DFT results

Cu2ZnSnSSe3 (Cm); PBE+D3; computed bandgap 0.00 eV; vs observed: Cu2ZnSn(S0.25Se0.75)4 (alloy, kesterite, I-4): optical gap 1.1 eV (film, solar cell absorber, S/(S+Se) ratio by EDS, external quantum efficiency)
MoSeTe (R3m), +2.25% shear strain between [1-100] and [11-20]; vdW-DF2; computed bandgap 0.57 eV
SnO (tin monoxide) (Cmce, no. 64); DFT (LDA); computed bandgap 1.27 eV; vs observed: SnO (P4/nmm): band gap 0.7 eV
Ba2ZrGeO6 (Fm-3m, no. 225); HSE06@PBE; computed bandgap 5.76 eV
ZrTiSi2 (Pmn21, no. 31), -4.5% axial strain in the [010] direction; DFT (LDA); computed bandgap 0.00 eV
CdMg3STe3 (Pmm2, no. 25); HSE03; computed bandgap 1.98 eV
In2AuCl3 (P-3m1, no. 164), under 3 GPa pressure; GW (G0W0 from PBE); computed bandgap 1.49 eV
WSSe, 2D slab, uniaxial ε = +2% along the shortest lattice translation; WC; computed bandgap 1.55 eV
Rb3Sr (Pm-3m, no. 221); SCAN; computed bandgap 0.00 eV
WP (tungsten phosphide) (Pnma, no. 62), lattice fixed to that of FeP; LDA (VWN); computed bandgap 0.00 eV; vs observed: unstrained WP (B31, Pnma): band gap 0 eV (a metal, no gap)
Cu6SbAsSe8 (Amm2, no. 38), under biaxial strain of -0.75% in the (001) plane; DFT (LDA); computed bandgap 0.00 eV
SnSi7 (R3m, no. 160), lattice fixed to that of GeSi7; GFN1-xTB (tight binding); computed bandgap 0.00 eV
SrTiO3 (Amm2); DFT-PBE; computed bandgap 2.03 eV; vs observed: SrTiO3 (Pm-3m): band gap 3.2 eV (powder, photoelectrochemical photocurrent spectrum)
hexagonal WC (P-6m2), -3% biaxial strain in the (0001) plane; PBEsol+SOC; computed bandgap 0.00 eV; vs observed: unstrained WC (P-6m2): band gap 0 eV (a metal, no gap)
Mo2S3Se (R3m); r²SCAN+rVV10; computed bandgap 0.77 eV; vs observed: Mo2S3Se (alloy, P63/mmc): optical gap 1.79 eV (1 layer, photoluminescence)
Mg3HgO4 (Cmmm, no. 65); HSE06@PBE; computed bandgap 2.06 eV
alpha-silicon nitride, under biaxial strain of +0.5% in the (11-20) plane; HSE06+D4; computed bandgap 6.12 eV; vs observed: unstrained Si3N4 (P31c): optical gap 5.6 eV (powder, diffuse reflectance edge)
KI (Pm-3m), +2.4% biaxial strain in the (110) plane; rSCAN; computed bandgap 3.92 eV; vs observed: unstrained KI (Fm-3m): band gap 6.17 eV
HfZrSiGeO8 (Cm, no. 8); DFT-r2SCAN; computed bandgap 4.26 eV
rutile-type calcium chloride; GW (G0W0 from PBE); computed bandgap 8.41 eV; vs observed: CaCl2 (Pnnm): band gap 10.5 eV (single crystal, XPS and quantum yield)
Na3CuI4 (R-3m, no. 166); DFT-r2SCAN; computed bandgap 2.28 eV
K2Zn3N2Te (P6/mmm, no. 191), under 0.5 GPa pressure; DFT (LDA); computed bandgap 0.86 eV
Sn4N4Cl3Br, sheet, on the lattice of Ti4N4Cl3Br; DFT-HSE06; computed bandgap 2.64 eV
Bi2VAsO8 (I-4); GW (G0W0 from PBE); computed bandgap 3.86 eV